DFT results

Within PBE, rhombohedral Al$_4$C$_3$ is found to have an average volume per atom of 12 Å^3/atom. Experiment gives Al4C3 (R-3m) a volume of 11.42 Å³/atom (diffraction).